Computed values

With r2SCAN, we obtain for hexagonal Sr3In6PbAs5 (P-62m, no. 189) (middle pair) a closest separation of the Pb atom pair of 4.971 Å.
Calculations on trigonal YAl2N3(10-10) surface (P-3m1, no. 164) (5.4 Å film) with PBEsol yield a surface energy of 3.0 J/m².
With r2SCAN, we obtain for cubic CsO4Cl(001) surface (16.2 Å film) a mean NN distance of 1.757 Å, a film thickness t from the outermost nuclear positions of 13.58 Å and a minimum nearest-neighbour distance of 1.444 Å.
With PBEsol, we obtain for the (11-20) surface of MgZnO2 (P3m1) (6.5 Å film) a mean NN distance of 1.908 Å, a film thickness t from the outermost nuclear positions of 4.999 Å and a minimum nearest-neighbour distance of 1.868 Å.
With PBEsol, we obtain for cubic VRuSi (F-43m, no. 216) a length of lattice vector a of 5.659 Å, a volumetric mass density of 6.600 g/cm^3, a mean NN distance of 2.450 Å and a minimum nearest-neighbour distance of 2.450 Å.
Calculations on tetragonal KAlF4 (I-4m2, no. 119) with PBE yield a length of lattice vector a of 7.321 Å, a volumetric mass density of 2.362 g/cm^3, a mean NN distance of 1.900 Å and a minimum nearest-neighbour distance of 1.716 Å.
Calculations on Nb2WCo9 (R3m) with PBEsol yield a V/N of 11 Å³ per atom.
Calculations on Zr2GaBiTe2 (P-4m2) with rev-vdW-DF2 (remark: doubtful) yield an average DOS within approximately ±0.4 eV of the Fermi level of 0.270 states/eV per atom.
Experimentally, Cu3Au (Pm-3m) has a = 3.746 Å (polycrystal, X-ray diffraction). Calculations on L12 Cu3Au (Pm-3m, no. 221) with r2SCAN yield a length of lattice vector a of 3.737 Å, a volumetric mass density of 12.33 g/cm^3, a mean NN distance of 2.642 Å and a minimum nearest-neighbour distance of 2.642 Å.
With PBEsol, we obtain for trigonal In3PAsSb(11-20) surface (P3m1, no. 156) (8.7 Å film) an ionization potential (IP) of 4.9 eV.
With PBE0@PBE, we obtain for NaBaSrO6Cl (F-43m) a calculated energy gap between occupied and unoccupied states of 3.740 eV.
With LDA, we obtain for monoclinic SnPtS2Se2 (Pm, no. 6) (remark: doubtful: it includes the strain energy of another functional's geometry) an E_f of -0.5 eV atom⁻¹.
Calculations on orthorhombic ordered Sc0.5In0.5N (Pmmn, no. 59) with PBEsol yield a length of lattice vector a of 3.246 Å, a lattice parameter b of 4.573 Å, a unit-cell edge length c of 6.409 Å, a volumetric mass density of 6.557 g/cm^3, a mean NN distance of 2.240 Å and an average distance d_avg from In to the 6 nearest atoms of 2.313 Å.
Calculations on Fe_Ga in trigonal GaAs (P3m1, no. 156) (1 in 18) with PBEsol0 yield a net spin magnetization integrated over the cell of 1 Bohr magnetons and a max. atomic spin moment ms of 2.194 Bohr magnetons.
Calculations on the (110) surface of ZnO (F-43m) (9.8 Å film) with LDA (remark: doubtful: it includes the strain energy of another functional's geometry) yield a surface energy of 1.1 J/m².
Calculations on Ta_Ti in B27 TiSi (25% Ta) with TPSS yield an average DOS within approximately ±0.4 eV of the Fermi level of 0.443 states/eV per atom.
Calculations on trigonal Al2NP (P3m1, no. 156) with PET-OMat-S (machine-learned potential) yield a V/N of 15 Å³ per atom.
With MACE-MPA-0 (machine-learned potential), we obtain for rhombohedral LiCd(10-10) surface (R-3m, no. 166) (4.3 Å film) a surface energy of 0.5 J/m².
With PET-OMat-S+D3(BJ) (machine-learned potential), we obtain for orthorhombic GaSBr (Pmmn, no. 59) an E_f of -0.8 eV atom⁻¹.
With rev-vdW-DF2, we obtain for C substituting for As in BAs (P63/mmc) (1 in 24) a length of lattice vector a of 3.360 Å, a unit-cell edge length c of 7.385 Å, an average of the 3 shortest interatomic distances from the doping site of 1.558 Å and a ΔV/V (per-atom volumes) of -0.604 %.
With HSE06@PBE, we obtain for the (11-20) surface of rhombohedral CsGeCl3 (R3m) (11.6 Å film) an ionization potential (IP) of 6.2 eV.
With PBEsol, we obtain for tetragonal ordered CdS0.5Se0.5(110) surface (P4/mmm, no. 123) (8.3 Å film) a workfunction of 5.1 eV.
Calculations on trigonal InGaAlN3(11-20) surface (P3m1, no. 156) (8.2 Å film) with PBE+D3 yield an ionization potential (IP) of 5.2 eV.
Calculations on orthorhombic PbCaO2(100) surface (Pmma, no. 51) (7.4 Å film) with PBE yield a surface energy of 0.3 J/m².